Li2VSiO5 (space group P4/nmm)
functional: r²SCAN+U
maximum local magnetic moment: 0.71 Bohr magnetons
magnetization: 0.00 T
energy by which FM order is favored over the best competing order: -1 meV per magnetic atom
experiment: ordered moment = 0.63 μB (for V, 1.44 K, neutron powder diffraction)